{"formula": "orthorhombic PbCs2BrI3", "sg": "Immm, #71", "case": "+0.8% biaxial strain in the (001) plane", "xc": "HSE06", "calculated bandgap energy [eV]": 2.51}
{"formula": "rhombohedral Cu2MgSr", "sg": "R3m, #160", "xc": "HSE06", "calculated bandgap energy [eV]": 0.00}
{"formula": "CsKBe2Br6", "sg": "Cm", "case": "-1.5% biaxial strain in the (100) plane", "xc": "MN12-SX", "calculated bandgap energy [eV]": 4.83}
{"formula": "orthorhombic CdPb2S3", "sg": "Immm, #71", "case": "+4.5% biaxial strain in the (001) plane, other dimensions held", "xc": "DD-RSH-CAM", "calculated bandgap energy [eV]": 1.23}
{"formula": "Si3C", "sg": "P-3m1", "xc": "HSE12s", "calculated bandgap energy [eV]": 0.00}
{"formula": "tetragonal ordered Na0.5Li0.5InSe2", "sg": "I-4, #82", "xc": "MS2", "calculated bandgap energy [eV]": 2.01}
{"formula": "cubic BiK2IO6", "sg": "Fm-3m, #225", "xc": "r2SCAN+D4", "calculated bandgap energy [eV]": 1.90}
{"formula": "trigonal Si3Ge2Sn", "sg": "P3m1, #156", "xc": "HSE06", "calculated bandgap energy [eV]": 0.48}
{"formula": "triclinic InSnRbBr5Cl", "sg": "P1, #1", "xc": "evGW0@r2SCAN", "calculated bandgap energy [eV]": 4.20}
{"formula": "orthorhombic Pt2Nb", "sg": "Immm, #71", "xc": "HISS", "calculated bandgap energy [eV]": 0.00}
{"formula": "rhombohedral Sn2ZnCrO6", "sg": "R3, #146", "xc": "HSE06", "calculated bandgap energy [eV]": 0.00}
{"formula": "monoclinic PtTiSSe3", "sg": "Pm, #6", "xc": "OFR2", "calculated bandgap energy [eV]": 0.17}
{"formula": "cubic TaHf3P", "sg": "Pm-3m, #221", "xc": "HSE06", "calculated bandgap energy [eV]": 0.00}
{"formula": "stannite Cu2ZnGeSe4", "sg": "I-42m", "xc": "PBEsol0", "calculated bandgap energy [eV]": 1.57, "observed": "Cu2ZnGeSe4 (I-4): band gap 1.38 eV (powder, diffuse reflectance)"}
{"formula": "monoclinic BiLaCs2S4", "sg": "P2/m, #10", "xc": "r2SCAN0", "calculated bandgap energy [eV]": 3.39}
{"formula": "trigonal ordered Hg0.125Zn0.875Te", "sg": "P3m1, #156", "xc": "PBEsol", "calculated bandgap energy [eV]": 0.52}
{"formula": "tetragonal AgLuFr2I5Br", "sg": "I4mm, #107", "xc": "PBEsol", "calculated bandgap energy [eV]": 2.03}
{"formula": "rhombohedral ZnO (zinc monoxide)", "sg": "R3m, #160", "case": "+4.5% uniaxial strain along [0001], other dimensions held", "xc": "HSE06", "calculated bandgap energy [eV]": 2.28, "observed": "unstrained ZnO (hexagonal): band gap 3.2 eV (300 K, direct)"}
{"formula": "MgVSi", "sg": "P4/nmm", "case": "at 4 GPa", "xc": "HSE06", "calculated bandgap energy [eV]": 0.00}
{"formula": "orthorhombic Ga2InBaGe", "sg": "Imm2, #44", "xc": "OFR2", "calculated bandgap energy [eV]": 0.00}
{"formula": "rhombohedral ordered Ba0.5Sr0.5Te", "sg": "R-3m, #166", "case": "-1.5% uniaxial strain along [11-20]", "xc": "RS-DDH", "calculated bandgap energy [eV]": 2.65}
{"formula": "tetragonal AlV3", "sg": "P4/mmm, #123", "xc": "r²SCAN", "calculated bandgap energy [eV]": 0.00, "observed": "AlV3 (phase not stated): band gap 0 eV (a metal, no gap)"}
{"formula": "Mg4STeSe2", "sg": "Amm2", "xc": "HISS", "calculated bandgap energy [eV]": 3.04}
{"formula": "trigonal Sn3S2Se4", "sg": "P-3m1, #164", "case": "+4.5% biaxial strain in the (0001) plane", "xc": "LDA (VWN)", "calculated bandgap energy [eV]": 0.22}